Computed values

| Compound | Space group | System | Theory | Remark | Result | experiment |
|---|---|---|---|---|---|---|
| Ba2CaPbGe4O12 | I4/mmm | - | MACE-MPA-0 (machine-learned potential) | - | formation energy -2.0 eV per atom | - |
| HfZrNbN3 | No. 107 | (110) facet, 6.7 Å thick film | PBEsol | - | mean density of states in a window of roughly ±0.2 eV centred on EF 0.455 states/eV per atom | - |
| zinc-blende AlAs | F-43m | (110) surface, 8.1 Å film | PBEsol | - | electron affinity (EA) 4.3 eV | AlAs (zincblende, F-43m): electron affinity 3.5 eV (298 K) |
| T′-phase La2CuO4 | - | (100) facet, 4.0 Å thick film | PBE | - | mean density of states in a window of roughly ±0.2 eV centred on EF 0.231 states/eV per atom | - |
| Ti3GeO8 | No. 3 | - | PET-MAD-S 1.6 (machine-learned potential) | - | mean atomic volume 10 Å³ per atom | - |
| CoPdAs | Pnma | (010) surface, 3.7 Å film | PBE | - | mean density of states in a window of roughly ±0.2 eV centred on EF 0.912 states/eV per atom | - |
| WMoSi4 | No. 3 | neutral molybdenum-site vacancy (V_Mo) (site 2 of 2), 36-atom cell, μi = μi(pure element) | PET-MAD-S 1.6 (machine-learned potential) | - | energy of formation 2.7 eV | - |
| HfZrS2Se2 | No. 8 | two-dimensional crystal, 1-layer slab | r2SCAN+D3(BJ) | - | formation energy -1.6 eV per atom | - |
| Au3Zn | No. 221 | (111) facet, 7.0 Å thick film | PBEsol+SOC | - | calculated energy gap 0.0 eV | - |
| TaNbC2 | No. 187 | - | PBE | - | mean density of states in a window of roughly ±0.2 eV centred on EF 0.413 states/eV per atom; ⟨vF⟩ 6.404 10⁵ m/s | - |
| cubic BAs | - | - | PET-OMAD-S (machine-learned potential) | - | modulus of rigidity (Hill average) 107.0 GPa; polycrystalline Young's modulus (Hill) 253.4 GPa; elastic tensor component C11 242.0 GPa; elastic tensor component C12 79.51 GPa; elastic tensor component C44 128.7 GPa; isotropic Poisson ratio (VRH) 0.184 | shear modulus 128 GPa (zincblende, single crystal, averaged), Young's modulus 388 GPa (cubic, single crystal), C11 285 GPa (zinc blende, single crystal, surface acoustic waves and picosecond ultrasonics), C12 79.5 GPa (zinc blende, single crystal, from C11 and literature bulk modulus), C44 149 GPa (cubic, single crystal, 298 K), Poisson's ratio 0.22 (cubic) |
| Mg5HgSTe5 | No. 8 | - | MACE-MPA-0 (machine-learned potential) | - | formation energy -0.8 eV per atom | - |
| ZnSiN2 | No. 160 | neutral zinc-on-silicon antisite (Zn_Si), 28-atom cell, μi = μi(pure element) | SevenNet-l3i5 (machine-learned potential) | - | energy of formation 2.2 eV | - |
| Zn2SSe | No. 156 | - | PBE+D4 | doubtful: it includes the strain energy of another functional's geometry | formation energy -0.8 eV per atom | - |
| TaRe | No. 65 | hafnium at the tantalum position (Hf_Ta), 1/16 substitution | r2SCAN | - | ΔE_sub 0.2 eV | - |
| AgCu2Sn2 | No. 12 | - | PET-OMAD-S (machine-learned potential) | - | bulk modulus B0 81 GPa | - |
| TiGeO4 | No. 44 | (100) facet, 3.7 Å thick film | PBEsol | - | specific surface energy 0.4 J m-2 | - |
| LiAgF2 | Pmn21 | (100) surface, 9.4 Å film | PBE | - | average nearest-neighbor distance ⟨dNN⟩ 1.955 Å; distance between the top and bottom atomic planes of the slab 7.966 Å; smallest interatomic separation 1.809 Å | - |
| TiNbC2 | No. 123 | - | WC | doubtful: it includes the strain energy of another functional's geometry | formation energy -0.8 eV per atom | - |
| BN | No. 187 | two-dimensional crystal, number of layers: 3 | rev-vdW-DF2 | - | electron affinity (EA) 1.6 eV | BN (cubic, F-43m): electron affinity -0.3 eV |
| zircon LuVO4 | - | - | r2SCAN | - | a-axis lattice constant 7.016 Å; unit-cell parameter c 6.215 Å; D_calc 6.294 g/cm3; average nearest-neighbor distance ⟨dNN⟩ 1.795 Å; smallest interatomic separation 1.705 Å | a = 7.027, c = 6.231 Å (295 K, powder XRD), density 6.23 g/cm³ (zircon type) |
| Na3AgF4 | No. 221 | - | PBE+rVV10L | doubtful: it includes the strain energy of another functional's geometry | mixing enthalpy with respect to Fm-3m AgF and Fm-3m NaF 22.70 meV atom⁻¹ | - |
| HfTa4C5 | C2/m | (100) surface, 4.6 Å film | r2SCAN | - | work function φ 4.5 eV | - |
| columbite-type SnO2 | - | (001) facet, 5.3 Å thick film | LDA | doubtful: it includes the strain energy of another functional's geometry | specific surface energy 1.6 J m-2 | - |